Al$_{2}$B$_{2}$N$_{2}$AsP in Pmm2 / PBE+D3(BJ) / theoretical E$_{g}$: 0.00 eV
PbSn$_{2}$SeTe$_{2}$ in P3m1, (11-20) face, 8.8 Å film / rSCAN / theoretical E$_{g}$: 0.79 eV
Al$_{4}$CuRh in I422, (100) face, 5.9 Å film / DFT-PBE / theoretical E$_{g}$: 0.00 eV
SnGeTeSe in Cm / DFT-r2SCAN / theoretical E$_{g}$: 0.32 eV
Ge2SSe in Pmc21, sheet, 3 layers / optB88-vdW / theoretical E$_{g}$: 1.25 eV [measured: bulk Ge2SSe (alloy, Pnma): band gap 1.28 eV (optical absorption)]
MgTe, (110) film, about 12 Å thick / DFT-PBEsol / theoretical E$_{g}$: 0.53 eV
InTlS$_{2}$-II in R-3m, (11-20) face, 7.7 Å film / DFT-HSE06 / theoretical E$_{g}$: 1.75 eV [measured: bulk InTlS2 (monoclinic layered, C2/c): band gap 2.23 eV (300 K, optical measurements)]
BaSrCuO2Br in R3m, (11-20) surface, 6.1 Å film / DFT-HSE06 / theoretical E$_{g}$: 2.65 eV
Sn$_{2}$GeSSe$_{5}$ in Cm / HSE06@PBE / theoretical E$_{g}$: 0.95 eV
β-GaSe in P63/mmc / HSE06@PBE / theoretical E$_{g}$: 1.60 eV [measured: band gap 2.0 eV]
Al$_{2}$CS in R3m, (11-20) face, 10.4 Å film / DFT-HSE06 / theoretical E$_{g}$: 1.71 eV
low quartz (SiO$_{2}$) / r2SCAN+D3(BJ) / theoretical E$_{g}$: 6.46 eV [measured: band gap 9.0 eV (quartz, approximate)]
BN in P-6m2, two-dimensional structure, 2 layers / DFT-HSE06 / theoretical E$_{g}$: 5.72 eV [measured: BN (P-6m2): optical gap 5.83 eV (film, 1 layer, UV-vis absorption)]
C in Fd-3m, (111) surface, 14.4 Å film, hydrogen-capped / MS2 / theoretical E$_{g}$: 3.12 eV [measured: bulk C (diamond, Fd-3m): band gap 5.4 eV (0 K)]
InSb-I, (110) face, 11.6 Å film / DFT (LDA) / theoretical E$_{g}$: 0.51 eV [measured: bulk InSb (zincblende, F-43m): band gap 0.17 eV (300 K)]
In$_{3}$Se$_{2}$S in Cm, two-dimensional structure, 2 layers / PBE+D3(BJ) / theoretical E$_{g}$: 1.19 eV
Ga$_{2}$InAl$_{7}$As$_{4}$Sb$_{6}$ in Pm / DFT-PBE / theoretical E$_{g}$: 0.35 eV
delta-MgB$_{2}$H$_{8}$ / PBE0 / theoretical E$_{g}$: 7.44 eV
GeSi$_{2}$O$_{6}$ in C2 / DFT-PBE / theoretical E$_{g}$: 4.56 eV
Ti$_{3}$TeS$_{2}$Se$_{3}$, two-dimensional structure / DFT-r2SCAN / theoretical E$_{g}$: 0.00 eV
Bi$_{2}$S$_{3}$ in R-3m / PBE+D3 / theoretical E$_{g}$: 0.49 eV [measured: Bi2S3 (Pnma): band gap 1.3 eV (direct)]
AlFe, (110) thin film, about 8 Å thick / DFT (LDA) / theoretical E$_{g}$: 0.00 eV
ZrPbBr$_{6}$ in P312 / rev-vdW-DF2 / theoretical E$_{g}$: 2.55 eV
AlScLuN$_{3}$ in Imm2, (010) face, 4.5 Å film / DFT-r2SCAN / theoretical E$_{g}$: 1.47 eV